[PET-OMAD-S (machine-learned potential)] B2 rubidium chloride: compression modulus = 20 GPa; vs experimental value: bulk modulus = 18.2 GPa (CsCl structure, high-pressure phase, equation-of-state fit extrapolated to zero pressure, high-pressure X-ray diffraction)
[PBEsol] trigonal AuAg in P3m1: density = 15.04 g/cm³, average distance from each atom to its closest neighbor = 2.853 Å, a-axis lattice constant = 2.853 Å, c = 9.552 Å, average nearest-neighbor distance at the 12-coordinate Au site = 2.887 Å
[PBEsol] rhombohedral NbTi2B6 in R-3m: density = 5.420 g/cm³, average distance from each atom to its closest neighbor = 1.961 Å, a-axis lattice constant = 5.276 Å, c = 9.666 Å, average bond length from Ti to its 12 closest atoms = 2.383 Å, average bond length from Nb to its 12 closest atoms = 2.388 Å
[r2SCAN] hexagonal LiYGe in P63mc: E_form = -0.8 eV atom⁻¹
[r2SCAN] fluorite-type lutetium dihydride, under 2 GPa: dimensionless electron–phonon coupling λ_el-ph = 0.326, electronic mean free path ℓ at 300 K = 10.38 nm
[PET-OMAD-S (machine-learned potential)] cubic PbAg3 in Pm-3m: compression modulus = 77 GPa
[PET-OMAD-S (machine-learned potential)] YScInN3 in P3m1: G_Hill = 98.21 GPa, aggregate Young's modulus Y (VRH) = 248.7 GPa, c11 = 335.6 GPa, c12 = 110.5 GPa, c13 = 94.31 GPa, c33 = 324.6 GPa
[r2SCAN] hexagonal diamond silicon in P63/mmc, uniaxially strained by +1.5% along [11-20], zero transverse strain: energy relative to the unstrained structure = 2.755 meV atom⁻¹, uniaxial stress σ (positive in tension) = 2.897 GPa
[PET-OMAD-S (machine-learned potential)] trigonal Zr2TaC2N in P3m1: compression modulus = 244 GPa
[PET-OMAD-S (machine-learned potential)] NbRu2Al in Fm-3m, at 9 GPa: compression modulus = 269 GPa
[GFN1-xTB (tight binding)] Ga2AlP3 in P3m1: volume = 22 Å³ per atom
[LDA] body-centered tetragonal indium, +0.5% isotropic strain within the (001) plane: density of states within about 0.2 eV of the Fermi energy = 0.449 states/eV per atom, mean Fermi velocity ⟨v_F⟩ = 14.89 10⁵ m/s, directionally averaged bare plasma frequency = 10.54 eV, ω_p (basal plane) = 10.66 eV, c-axis Drude plasma frequency = 10.29 eV, orientation-averaged ρλ product = 7.060 10⁻¹⁶ Ω m²; vs experimental value: unstrained In (I4/mmm): plasma energy = 10.9 eV (unrestricted Drude plus two-Lorentz fit)